r²SCAN with HSE06 band edges predicts that a lithium dopant on a zinc site (Li_Zn) in orthorhombic Zn2AlO2N [Cmc21, #36] (remark: further charges may be stable) has a zero-phonon transition energy for electron capture by the q = 0 defect of 1.66 eV, a Franck–Condon shift for electron capture at charge 0 of 0.80 eV, a mean phonon energy ħω for electron capture at q = 0 of 67 meV, a lower bound on the Huang–Rhys factor S for electron capture in charge state 0 of 11.9, a configuration-coordinate crossing-point barrier for electron capture by the 0 charge state of 0.23 eV and a luminescence peak if a centre of charge 0 captures an electron radiatively of 0.86 eV.
r²SCAN gives a (001)-oriented orthorhombic Ti3C2N surface [Immm, #71] (terminated by a half layer of TiN over TiC) an E_surf of 2.5 J/m².
r²SCAN predicts that a (011)-oriented triclinic Y2Cu(SO4)2(TeO3)2 surface [P-1, #2] (terminated by a half layer of O over a half layer of S2O2, O, a half layer of O and Y) has an on-site magnetic moment μ of the outermost Cu atoms of 0.67 μB.
r²SCAN gives a (10-11)-oriented trigonal BaIrSbO6 surface [P312, #149] (terminated by 2 O over Ir, from the bulk band edges) an IP of 5.6 eV.
DD-RSH-CAM gives a gallium vacancy (V_Ga) in tetragonal Zr2Pt2GaSb [I-42d, #122] a (2-/3-) CTL above the VBM of 0.98 eV and a (2-/3-) CTL below the CBM of 0.24 eV.
HSE gives an aluminum dopant on a zinc site paired with a selenium vacancy (Al_Zn–V_Se) in zinc-blende ZnSe (remark: the host may rearrange around Al_Zn–v_Se(0)) an association energy for neutral pair from neutral constituents (positive = bound) of 0.14 eV.
HSE gives a (10-1)-oriented monoclinic Y2MnCrO6 surface [P21/c, #14] (terminated by 2 O over O, from the bulk band edges) an electron affinity χ of 3.3 eV.
r²SCAN+rVV10 gives rhombohedral CaYNi2 [R3m, #160] a cell volume per atom of 24 Å³/atom.
r²SCAN with HSE06 band edges predicts that a magnesium dopant on a scandium site (Mg_Sc) in cubic Sc2O3 (24d: 0.29, 0, 0.25) has a zero-phonon transition energy for electron capture by the q = 0 defect of 4.63 eV, a Franck–Condon shift for electron capture at charge 0 of 1.13 eV, a mean phonon energy ħω for electron capture at q = 0 of 59 meV, a lower bound on the Huang–Rhys factor S for electron capture in charge state 0 of 19.3, a configuration-coordinate crossing-point barrier for electron capture by the 0 charge state of 2.70 eV and a luminescence peak if a centre of charge 0 captures an electron radiatively of 3.50 eV.
r²SCAN with HSE06 band edges gives the oxygen self-interstitial (O_i) in cassiterite (SnO2) (defect formation energy minimized over growth conditions) a formation energy in the +2 charge state with the Fermi level at the valence band maximum of 2.74 eV, a formation energy in the +1 charge state with the Fermi level at the valence band maximum of 2.94 eV, a formation energy in the 0 charge state with the Fermi level at the valence band maximum of 3.71 eV, a formation energy in the -1 charge state with the Fermi level at the valence band maximum of 6.96 eV and a formation energy in the -2 charge state with the Fermi level at the valence band maximum of 10.18 eV.
HSE predicts that a boron dopant on a gallium site paired with a carbon dopant on a nitrogen site (B_Ga–C_N) in wurtzite GaN has an association energy for EF = Ev + Eg/2 (positive = bound) of 0.22 eV, an association energy for n-type limit, EF = Ec (positive = bound) of 0.22 eV and an association energy for neutral pair from neutral constituents (positive = bound) of 0.46 eV.
HSE gives a nitrogen dopant on an oxygen site (N_O) in double perovskite La2MgTiO6 (4e Wyckoff site, (x, y, z) = (0.26, 0.71, 0.04)) (remark: further charges may be stable) a (3+/2+) CTL above the VBM of 1.47 eV, a (3+/2+) CTL below the CBM of 3.47 eV, a (2+/0) CTL above the VBM of 1.56 eV, a (2+/0) CTL below the CBM of 3.38 eV, a (0/1-) CTL above the VBM of 1.73 eV and a (0/1-) CTL below the CBM of 3.21 eV.
r²SCAN with HSE06 band edges predicts that a fluorine dopant on an oxygen site (F_O) in monoclinic SrAl4O7 [C2/c, #15] (4e Wyckoff site, (x, y, z) = (0, 0.47, 0.25)) (remark: further charges may be stable) has a (1+/1-) CTL above the VBM of 5.10 eV and a (1+/1-) CTL below the CBM of 0.45 eV.
HSE predicts that the (10-11) surface of Sr3YFeO6 [R-3c] (ending in half a plane of Fe over O, from the bulk band edges) has an electron affinity χ of 2.0 eV.
r²SCAN+rVV10 with HSE06 band edges gives a zirconium dopant on an indium site (Zr_In) in zinc-blende InP [F-43m, #216] (defect formation energy minimized over growth conditions) (remark: further charges may be stable) a formation energy in the +1 charge state with the Fermi level at the valence band maximum of 1.06 eV, a formation energy in the 0 charge state with the Fermi level at the valence band maximum of 2.42 eV and a formation energy in the -1 charge state with the Fermi level at the valence band maximum of 4.35 eV.
r²SCAN with HSE06 band edges predicts that a barium vacancy (V_Ba) in orthorhombic BaGe2O5 [Cmce, #64] has an unpaired-electron count n_unp at a net charge of +1 of 1, an unpaired-electron count n_unp at a net charge of 0 of 0.00, an unpaired-electron count n_unp at a net charge of -1 of 1 and an unpaired-electron count n_unp at a net charge of -2 of 0.00.
HSE gives a magnesium dopant on a hafnium site paired with a tungsten dopant on a hafnium site (Mg_Hf–W_Hf) in monoclinic ordered Hf0.5Zr0.5O2 [Pc, #7] (ordered alloy phase) (remark: the host may rearrange around Mg_Hf–W_Hf(+3)) a spin magnetic moment in the +3 charge state of 1 μB.
r²SCAN predicts that a (10-10)-oriented trigonal Zn4Ta2O9 surface [P-3c1, #165] (terminated by Zn2O2 over O) has a perpendicular relaxation of the outermost oxygen atoms away from the slab's central plane of 0.01 Å and a perpendicular relaxation of the outermost zinc atoms away from the slab's central plane of -0.26 Å.
r²SCAN gives a neutral O vacancy in La5Si3O13 [P63/m] (site 6h at 0.53 0.12 0.25, O-rich) (remark: Another defect let the crystal relax to a form that is 13 meV per atom lower, so the crystal is unstable at 0 K) a defect formation energy of 3.7 eV.
r²SCAN gives a (100)-oriented delta′-SrSiO3 surface (terminated by O over O and Si, from the bulk band edges) an electron affinity χ of 1.8 eV.
HSE predicts that the (111) surface of C4H4BrCsN2O3 [P21/c] (ending in H over OHBr, from the bulk band edges) has an IP of 6.6 eV.
r²SCAN+rVV10 gives rhombohedral Ce2SeCl2F2 [R-3m, #166] a total magnetic moment per atom of 0.0 μ_B/atom.
r²SCAN with HSE06 band edges gives an oxygen vacancy (V_O) in PbSb2O6-type CaSb2O6 [P-31m, #162] (defect formation energy minimized over growth conditions) an energy of defect formation with the Fermi level at the gap centre of 1.76 eV.
r²SCAN+rVV10 with HSE06 band edges predicts that an aluminum dopant on a magnesium site (Al_Mg) in cubic ordered Mg0.25Hg0.75S [P-43m, #215] (defect formation energy minimized over growth conditions) (remark: further charges may be stable) has a formation energy in the +1 charge state with the Fermi level at the valence band maximum of -1.32 eV and a formation energy in the 0 charge state with the Fermi level at the valence band maximum of 0.04 eV.
r²SCAN+rVV10 with HSE06 band edges gives a selenium vacancy (V_Se) in spinel CdSc2Se4 (defect formation energy minimized over growth conditions) (remark: further charges may be stable) a formation energy in the +2 charge state with the Fermi level at the valence band maximum of -0.25 eV and a formation energy in the 0 charge state with the Fermi level at the valence band maximum of 1.76 eV.
r²SCAN+rVV10 gives orthorhombic Ba2ZnS3 [Pnma, #62] a calculated Eg of 2.4 eV. Experiment gives it a band gap of 3.18 eV (powder, optical absorption spectrum).
r²SCAN+rVV10 predicts that a (101)-oriented tetragonal La2Bi surface [I4/mmm, #139] (terminated by La over La and Bi and, on the other side, terminated by La over Bi) has a mean surface excess energy per unit area of 1.04 J/m² and a mean surface stress (fxx + fyy)/2 (tension positive) of 1.0 N/m.
HSE gives a (22-1)-oriented monoclinic C10H10Cl4MnN2 surface [C2/c, #15] (terminated by H (out of HCl) over a half layer of H, Cl (out of HCl) and CH, from the bulk band edges) an IP of 6.0 eV.
r²SCAN gives a (11-21)-oriented hexagonal LaIr3Ge2 surface [P6/mmm, #191] (terminated by LaIr2Ge2 over Ir) an electron work function of 4.2 eV.
r²SCAN gives the (110) surface of Ta4Rh5Sb5 [I-4] (ending in half a plane of Sb over Rh) an electron work function of 4.5 eV.
r²SCAN gives a (101)-oriented orthorhombic SrAgZn surface [Imm2, #44] (terminated by 2 Zn over 2 Ag and, on the other side, terminated by Sr over Sr and 2 Ag) a mean surface excess energy per unit area of 0.82 J/m² and a mean surface stress (fxx + fyy)/2 (tension positive) of 0.3 N/m.
r²SCAN with HSE06 band edges gives F on O's site in Li4Ca(BO3)2 [Pnnm] (site 4g at 0.25 0.86 0) (remark: further charges may be stable) a (1+/1-) CTL above the VBM of 4.81 eV and a (1+/1-) CTL below the CBM of 1.87 eV.